Computed values

Within PBE+SOC, cubic InN is found to have a polycrystalline shear modulus in the Voigt-Reuss-Hill approximation of 47.68 GPa, an E$_{Hill}$ of 125.1 GPa, an E − E$_{WZ}$ of 9.81 meV/atom, a Poisson's ratio ν$_{H}$ in the Hill approximation of 0.312, an empirical Vickers hardness estimate of 7.199 GPa and a polycrystalline longitudinal sound velocity of 5.179 km s⁻¹. Experimentally, InN (P63mc) has a Vickers hardness of 11.2 GPa.
Within MACE-MPA-0 (machine-learned potential), NaCl-type SnSe is found to have a polycrystalline shear modulus in the Voigt-Reuss-Hill approximation of 19.92 GPa, an E$_{Hill}$ of 52.46 GPa, an elastic stiffness constant C$_{11}$ of 109.2 GPa, an elastic stiffness constant C$_{12}$ of 16.87 GPa, an elastic stiffness constant C$_{44}$ of 10.44 GPa and a Poisson's ratio ν$_{H}$ in the Hill approximation of 0.317. Experimentally, SnSe (Pnma) has a shear modulus of 9.7 GPa (ultrasonic pulse echo). Experimentally, SnSe (α, Pnma) has a Young's modulus of 39 GPa and a Poisson's ratio of 0.22.
orthorhombic Zr$_{3}$Ge$_{3}$N$_{8}$ in Imm2, #44 was studied in PET-OMat-S+D3(BJ) (machine-learned potential), where its polycrystalline shear modulus in the Voigt-Reuss-Hill approximation equals 74.39 GPa, its E$_{Hill}$ equals 195.8 GPa, its Poisson's ratio ν$_{H}$ in the Hill approximation equals 0.316, its polycrystalline longitudinal sound velocity equals 6.860 km s⁻¹, its shear sound speed (polycrystalline) equals 3.559 km s⁻¹ and its Debye temperature Θ$_{D}$ from the average sound velocity equals 515.3 K.
Within SevenNet-l3i5 (machine-learned potential), cubic PbHfO3 in Pm-3m (started as Pm-3m) is found to have a polycrystalline shear modulus in the Voigt-Reuss-Hill approximation of 82.20 GPa, an E$_{Hill}$ of 211.6 GPa, an elastic stiffness constant C$_{11}$ of 314.2 GPa, an elastic stiffness constant C$_{12}$ of 91.15 GPa, an elastic stiffness constant C$_{44}$ of 66.91 GPa and a Poisson's ratio ν$_{H}$ in the Hill approximation of 0.287.
Within PET-OMAD-S (machine-learned potential), monoclinic In$_{2}$AlNAs$_{2}$ in Cm, #8 is found to have a polycrystalline shear modulus in the Voigt-Reuss-Hill approximation of 34.67 GPa, an E$_{Hill}$ of 90.34 GPa, a Poisson's ratio ν$_{H}$ in the Hill approximation of 0.303, an empirical Vickers hardness estimate of 5.235 GPa, a polycrystalline longitudinal sound velocity of 4.743 km s⁻¹ and a shear sound speed (polycrystalline) of 2.522 km s⁻¹.
rhombohedral ordered AlP$_{0.5}$As$_{0.5}$ in R3m, #160 (fixed Ga$_{2}$PAs cell) was studied in SevenNet-0 (machine-learned potential), where its polycrystalline shear modulus in the Voigt-Reuss-Hill approximation equals 35.69 GPa, its E$_{Hill}$ equals 92.71 GPa, its elastic stiffness constant C$_{11}$ equals 130.5 GPa, its elastic stiffness constant C$_{12}$ equals 54.01 GPa, its elastic stiffness constant C$_{13}$ equals 47.02 GPa and its elastic stiffness constant C$_{33}$ equals 133.8 GPa.
Within DFT-LDA, tetragonal In$_{3}$PAs$_{2}$ in I$\bar{4}$m2, #119 (remark: doubtful) is found to have a polycrystalline shear modulus in the Voigt-Reuss-Hill approximation of 27.46 GPa, an E$_{Hill}$ of 72.08 GPa, an elastic stiffness constant C$_{11}$ of 106.6 GPa, an elastic stiffness constant C$_{12}$ of 34.12 GPa, an elastic stiffness constant C$_{13}$ of 51.88 GPa and an elastic stiffness constant C$_{33}$ of 88.25 GPa.
Al3AsBi2 in P3m1 was studied in GGA-PBEsol, where its polycrystalline shear modulus in the Voigt-Reuss-Hill approximation equals 25.19 GPa, its E$_{Hill}$ equals 64.66 GPa, its elastic stiffness constant C$_{11}$ equals 86.31 GPa, its elastic stiffness constant C$_{12}$ equals 34.46 GPa, its elastic stiffness constant C$_{13}$ equals 26.96 GPa and its elastic stiffness constant C$_{33}$ equals 98.44 GPa.
Within GGA-PBE, LaGaSc2O6 in R3 is found to have a polycrystalline shear modulus in the Voigt-Reuss-Hill approximation of 63.80 GPa, an E$_{Hill}$ of 167.3 GPa, an elastic stiffness constant C$_{11}$ of 270.8 GPa, an elastic stiffness constant C$_{12}$ of 133.7 GPa and an elastic stiffness constant C$_{13}$ of 85.90 GPa.
BeCd3Hg3S7 in R3m was studied in PET-OMat-S (machine-learned potential), where its polycrystalline shear modulus in the Voigt-Reuss-Hill approximation equals 8.58 GPa, its E$_{Hill}$ equals 24.43 GPa, its elastic stiffness constant C$_{11}$ equals 59.40 GPa, its elastic stiffness constant C$_{12}$ equals 53.10 GPa, its elastic stiffness constant C$_{13}$ equals 39.56 GPa and its elastic stiffness constant C$_{33}$ equals 101.5 GPa.
Within GFN1-xTB (tight binding), cubic BP is found to have a polycrystalline shear modulus in the Voigt-Reuss-Hill approximation of 135.0 GPa, an E$_{Hill}$ of 317.3 GPa, an elastic stiffness constant C$_{11}$ of 304.5 GPa, an elastic stiffness constant C$_{12}$ of 92.01 GPa and an elastic stiffness constant C$_{44}$ of 158.4 GPa. Experiment gives it a shear modulus of 157 GPa (polycrystal, derived from nanoindentation modulus and X-ray bulk modulus), a Young's modulus of 324 GPa, a C11 of 315 GPa (cubic, single crystal, 298 K), a C12 of 100 GPa (293 K) and a C44 of 160 GPa (zincblende, 298 K, Brillouin scattering).
Within PET-OMAD-S (machine-learned potential), tetragonal B$_{2}$NP in P$\bar{4}$m2, #115 is found to have a polycrystalline shear modulus in the Voigt-Reuss-Hill approximation of 188.5 GPa, an E$_{Hill}$ of 441.8 GPa, an elastic stiffness constant C$_{11}$ of 445.8 GPa, an elastic stiffness constant C$_{12}$ of 58.30 GPa, an elastic stiffness constant C$_{13}$ of 133.7 GPa and an elastic stiffness constant C$_{33}$ of 491.8 GPa.